{"formula": "rhombohedral molybdenum disulfide", "xc": "HSE06+D3", "volume [Å³/atom]": 18, "experimental value": "volume = 17.68 Å³/atom (diffraction)"}
{"formula": "SrBrCl", "sg": "F-43m, cubic", "xc": "r2SCAN meta-GGA", "volume [Å³/atom]": 31}
{"formula": "BiInTe2", "sg": "R-3m", "xc": "PET-OMAD-S (machine-learned potential)", "volume [Å³/atom]": 32}
{"formula": "AcInTe2", "sg": "P21/m, monoclinic", "xc": "r2SCAN meta-GGA", "volume [Å³/atom]": 34}
{"formula": "InPS4", "sg": "I-4, tetragonal", "case": "+1.5% uniaxial strain along [001]", "xc": "DFT (PBEsol)", "volume [Å³/atom]": 24, "experimental value": "unstrained InPS4 (I-4): volume = 23.87 Å³/atom (diffraction)"}
{"formula": "2H-YCuO2", "sg": "P63/mmc", "xc": "r2SCAN meta-GGA", "volume [Å³/atom]": 15}
{"formula": "GaAl3AsSb3", "sg": "Amm2, orthorhombic", "case": "at 1 GPa", "xc": "HSE06 hybrid DFT", "volume [Å³/atom]": 27}
{"formula": "Mg2Hg2S2SeTe", "sg": "Cm, monoclinic", "xc": "MACE-MPA-0 (machine-learned potential)", "volume [Å³/atom]": 29}
{"formula": "InGa4P4Sb", "sg": "R3m", "xc": "SG4", "volume [Å³/atom]": 23}
{"formula": "tetradymite (Bi2Te2S)", "sg": "R-3m", "case": "-3% uniaxial strain along [11-20]", "xc": "DFT-LDA", "volume [Å³/atom]": 30, "experimental value": "unstrained Bi2Te2S (R-3m): volume = 32.29 Å³/atom (diffraction)"}
{"formula": "MoPAs", "sg": "Cmc21, orthorhombic", "xc": "MACE-MPA-0 (machine-learned potential)", "volume [Å³/atom]": 16}
{"formula": "AsSeCl", "sg": "P3m1, trigonal", "case": "+1.5% biaxial strain in the (0001) plane", "xc": "vdW-DF-C09", "volume [Å³/atom]": 24}
{"formula": "Sn3HfO8", "sg": "P-4m2, tetragonal", "case": "at 2.5 GPa", "xc": "r2SCAN+SOC", "volume [Å³/atom]": 14}
{"formula": "CaMnF6", "sg": "R-3, rhombohedral", "case": "+1.5% biaxial strain in the (0001) plane", "xc": "SevenNet-l3i5 (machine-learned potential)", "volume [Å³/atom]": 17}
{"formula": "titanium nitride (TiN)", "xc": "DFT-LDA", "volume [Å³/atom]": 9, "experimental value": "volume = 9.51 Å³/atom (diffraction)"}
{"formula": "Mg3Pt2Cu", "sg": "Cmmm, orthorhombic", "xc": "r2SCAN+rVV10", "volume [Å³/atom]": 15}